formula	space group	functional	volume [Å³/atom]	experimental value
VMoB<sub>2</sub>	#38	r2SCAN meta-GGA	9.7	-
Sr<sub>11</sub>Zn<sub>4</sub>In<sub>9</sub>	#65	r2SCAN meta-GGA	30.8	-
Na<sub>2</sub>H<sub>2</sub>P<sub>2</sub>O<sub>7</sub>	#70	r2SCAN meta-GGA	11.0	volume = 11.21 Å³/atom (diffraction)
CaPdGa<sub>4</sub>	#51	r2SCAN meta-GGA	18.6	-
KLuBeF<sub>6</sub>	#11	r2SCAN meta-GGA	12.7	-
RbHB2P2O9	P21/c	r2SCAN meta-GGA	12.1	-
Ag<sub>3</sub>SnTe<sub>3</sub>	#148	r2SCAN+rVV10	26.9	-
V<sub>4</sub>OF<sub>11</sub>	#1	r2SCAN+U	12.6	-
KCuPaSe<sub>4</sub>	#11	r2SCAN+rVV10	24.9	-
K2Li12Te7	P-3	r2SCAN meta-GGA	24.0	-
VFe<sub>2</sub>Ni<sub>5</sub>	#42	r2SCAN meta-GGA	11.2	-
Tl3NpSb3Se8	R-3m	r2SCAN+rVV10	29.9	-
MgAgAuIn	F-43m	r2SCAN meta-GGA	18.6	-
Au10ZnIn6	C2/m	r2SCAN meta-GGA	20.3	-
MgMn<sub>4</sub>S<sub>8</sub>	#216	r2SCAN meta-GGA	19.4	-
Fe<sub>6</sub>Si<sub>5</sub>	#12	r2SCAN meta-GGA	11.7	-